Task: estimate the HSE06 hybrid DFT result for CsMgSb in P4/nmm (remark: doubtful: it includes the strain energy of another functional's geometry).
Answer: ΔHf -0.68 eV per atom

Q: What does HISS give for Li₃Cl₂At in Imm2 (under biaxial strain of +2.4% in the (001) plane)?
A: The computed energy gap is 4.70 eV.

Q: What does HSE06 hybrid DFT give for Cs₂RbAuC₄N₄ in Cc?
A: The computed energy gap is 5.41 eV.

Task: estimate the DFT (PBEsol) result for Rb₂PdAsP in P2₁/m (under biaxial strain of +2.4% in the (001) plane).
Answer: atomic volume 29.5 Å^3/atom

Q: What does AM05+U give for YZrAl4 in F-43m?
A: The D(E) averaged from about 0.2 eV below to about 0.2 eV above EF is 0.367 states/eV per atom.

Task: estimate the BEEF-vdW result for Co₂Mn₃O₈ in P6₃mc (remark: not the ground state).
Answer: ΔHf -1.46 eV per atom

Q: What does r2SCAN meta-GGA give for SnSi₅ in P3m1 (remark: doubtful: the gap is so narrow that the bands may be inverted)?
A: The me* is 0.28 m_0.

Q: What does HISS give for Au₃Sn₆BiSb₂ in C2/m (-0.75% [001] uniaxial strain)?
A: The atomic volume is 25.7 Å^3/atom.

Task: estimate the DFT (PBEsol) result for TaWRu₄Pt₂ in I4/mmm.
Answer: ΔHf -0.33 eV per atom

Task: estimate the LAK result for Al₈CoPtNi₂ in C2/m.
Answer: D(E) averaged from about 0.4 eV below to about 0.4 eV above EF 0.301 states/eV per atom

Q: What does TM give for TiRhZn in P-3m1?
A: The D(E) averaged from about 0.2 eV below to about 0.2 eV above EF is 0.512 states/eV per atom.

Q: What does DFT-LDA give for zinc telluride in F4̄3m (+0.8% [111] uniaxial strain)?
A: The atomic volume is 27.8 Å^3/atom.
In experiments on unstrained ZnTe (F-43m), the volume is 28.22 Å³/atom (diffraction).

Task: estimate the DFT (PBEsol) result for ZnO in F-43m.
Answer: bulk modulus B0 147 GPa
Measurements on ZnO (hexagonal, P63mc) find a bulk modulus of 143 GPa (293 K, polycrystal average from single-crystal data).

Task: estimate the HSE06 hybrid DFT result for Ag₄SiGeSe₆ in Cm.
Answer: computed lowest direct band-gap energy E_dir 0.306 eV

Task: estimate the HSE06 hybrid DFT result for LuAuO2 in P63/mmc (remark: doubtful: two programs disagree under PBEsol).
Answer: average distance from each atom to its closest neighbor 2.077 angstrom and lattice parameter c 12.10 angstrom

Q: What does CAM-B3LYP give for In₃Ga₂As₄P in R3m?
A: The computed energy gap is 2.64 eV.

Q: What does DFT (PBEsol) give for ZnPt2In in Pmm2?
A: The atomic volume is 15.8 Å^3/atom.

Task: estimate the DFT-LDA result for BaCd₂S₃ in Immm (lattice parameters set to BaSr₂S₃ values).
Answer: lowest q = 0 optical phonon frequency ν_opt (minus sign if imaginary) -161.6 cm-1

Task: estimate the MS0 result for PtPd₃ in P6̄m2.
Answer: D(E) averaged from about 0.2 eV below to about 0.2 eV above EF 1.825 states/eV per atom, mean Fermi velocity ⟨vF⟩ 2.824 10⁵ m/s and energy per atom referenced to the Pm3̄m structure 36.43 meV atom⁻¹

Task: estimate the MS2 result for MgPt₆Si in P4/mmm.
Answer: D(E) averaged from about 0.2 eV below to about 0.2 eV above EF 0.585 states/eV per atom

Q: What does DFT (PBEsol) give for Y3Rh2Ag in P4/mmm (+1.5% biaxial strain in the (001) plane, other dimensions held)?
A: The mean in-plane stress (negative in compression) is 3.136 GPa.

Q: What does optB86b-vdW give for L12 Pt₃Pd (lattice parameters set to Pt₃Ag values)?
A: The lowest q = 0 optical phonon frequency ν_opt (minus sign if imaginary) is 114.6 cm-1.

Task: estimate the r2SCAN meta-GGA result for In₅AlP₄As₂ in P3m1.
Answer: lowest q = 0 optical phonon frequency ν_opt (minus sign if imaginary) 33.38 cm-1

Q: What does DFT (PBEsol) give for tantala in Pmmn (under biaxial strain of -2% in the (001) plane) (remark: without LO-TO splitting)?
A: The highest-frequency Γ mode without LO–TO splitting is 1052 cm-1.

Task: estimate the GW (G₀W₀@PBEsol) result for HfZr₂S₃Se₃ in P3m1.
Answer: computed energy gap 1.40 eV

Q: What does HSE06+D3(BJ) give for GaSnSe₃ in P3̄1m (under biaxial strain of +0.75% in the (0001) plane)?
A: The atomic volume is 24.7 Å^3/atom.

Q: What does optB86b-vdW give for AgAu₄Sn in F4̄3m?
A: The D(E) averaged from about 0.2 eV below to about 0.2 eV above EF is 0.564 states/eV per atom.

Q: What does MS0 give for NbRhGe in F-43m?
A: The ΔHf is -0.70 eV per atom.

Q: What does HSE06 hybrid DFT give for HfZr₂Pt₃Sn₃ in Amm2?
A: The computed energy gap is 0.00 eV.

Task: estimate the HSEsol result for silver tetrathiophosphate in Pmn2₁.
Answer: computed energy gap 2.11 eV
Measurements on it find a band gap of 2.43 eV (powder, diffuse reflectance).

Task: estimate the rVV10 result for HfV₂S₄Se₂ in P3̄m1.
Answer: C13 15.95 GPa, C33 43.70 GPa, C44 12.90 GPa, maximum local spin moment 1.110 Bohr magnetons and νH 0.254

Q: What does r2SCAN meta-GGA give for δ-AuSn (-0.5% [112̄0] uniaxial strain) (remark: doubtful: the k-mesh, or the interpolation on it, may be too coarse)?
A: The lowest q = 0 optical phonon frequency ν_opt (minus sign if imaginary) is 48.89 cm-1, the EPC constant λ is 0.540 and the mean free path of electrons at 300 K is 9.776 nm.